{"formula": "cubic lithium antimonide", "case": "[001]–[110] shear strain: +3.6%", "xc": "HSE06@PBE", "theoretical lowest direct bandgap [eV]": 2.836, "experiment": "Li3Sb (Fm-3m): smallest direct gap 3.1 eV (film, optical)"}
{"formula": "cubic lithium sulfide", "xc": "GGA-PBEsol", "theoretical lowest direct bandgap [eV]": 4.212}